Simulation summary

AgCuScNaCl6 (space group R3) by HSE06 → V/N 23.9 Å^3/atom
germanium(IV) sulfide (space group Ibam) by MACE-MPA-0+D3(BJ) (machine-learned potential) → V/N 25.3 Å^3/atom; vs experiment: GeS2 (I-42d): volume 22.88 Å³/atom (diffraction)
InCuAg2 (space group P4/mmm) by vdW-DF3-opt2 → V/N 16.9 Å^3/atom
LiYO2 (space group P63/mmc) by LDA+U → V/N 14.4 Å^3/atom; vs experiment: LiYO2 (P21/c): volume 12.87 Å³/atom (diffraction)